Computed values

We ran r2SCAN on PaLaS4 (space group R-3m, no. 166) and found that its magnetization M is 0.00 Bohr magnetons per atom.
We ran r2SCAN on Zr2NiN2 (space group I4/mmm, no. 139) and found that its crystal density is 7.41 g/cm3, its signed distance to the hull of all other phases (positive above) is 2 meV/atom, its cohesive energy per atom is 6.68 eV per atom and its density of states at the Fermi level is 0.40 per eV per atom.
We ran r2SCAN on hafnium pentatelluride (space group Cmcm, no. 63) and found that its net transport spin polarization along the majority-spin direction is 0.00 %, its lowest intraband plasma frequency over all polarization directions is 0.18 eV, its maximum plasma frequency over all directions is 1.24 eV, its bulk resistivity times mean free path, ρ0λ is 262.7 10⁻¹⁶ Ω m², its ρ0λ along the optimal transport axis is 151.8 10⁻¹⁶ Ω m² and its r.m.s. velocity on the Fermi surface is 4.40 10⁵ m/s.
When ZnMgO2 (space group P3m1, no. 156) is calculated with B3LYP, the theoretical lowest direct bandgap is 3.85 eV, the crystal density is 4.17 g/cm3 and the signed distance to the hull of all other phases (positive above) is 13 meV/atom. Experiment gives ZnMgO2 (alloy, P63mc) a band gap of 4.5 eV (film).
When Bi4Te3Se3 (space group R3m) is calculated with r2SCAN+D4, the modulus of rigidity is 18 GPa and the E is 44 GPa.
When TiV(PO4)2 (space group R3) is calculated with r2SCAN+U, the theoretical Eg is 0.78 eV.
When wolframite-type manganese molybdate (space group P2/c, no. 13) is calculated with HSE06, on the structure from r2SCAN+U, of the electrons alone, at long wavelengths, the refractive index is 2.351 and the birefringence is 0.223. Experimentally, MnMoO4 (C2/m) has a refractive index of 2.11 (mean index, strongly birefringent).
We ran r2SCAN+rVV10 on CdMgSe2 (space group Pna21, no. 33) and found that its enthalpy of formation is -1.09 eV per atom.
We ran r2SCAN on NiTmGe2 (space group Cmcm, no. 63) and found that its resistivity ρ at 300 K is 27.1 μΩ·cm.
We ran Meep, on r2SCAN+rVV10 with the gap of HSE06 on TiK3Se3 (space group C2/m, no. 12) and found that its extinction ratio of the wire-grid polariser at a wavelength of 193 nm is 24.4 dB and its WGP transmission T (λ = 193 nm) is 31 %.
We ran r2SCAN on a (11-26)-oriented Fe3Zr surface (space group R-3m, no. 166) and found that its surface energy σ is 2.39 J/m^2.
We ran r2SCAN on orthorhombic RuScSi and found that its phonon-limited resistivity at room temperature along the most conductive direction (r2SCAN) is 44.20 μΩ·cm, its ρ_max/ρ_min over crystal directions in r2SCAN is 2.94, its phonon-limited resistivity at 77 K from the Ziman formula (r2SCAN) is 8.92 μΩ·cm, its phonon-limited temperature coefficient of resistivity α (r2SCAN, 300 K) is 0.378 % per K, its Drude mean free time of electrons at room temperature from the r2SCAN functional is 6.7 fs and its Drude plasma frequency calculated with r2SCAN is 3.31 eV.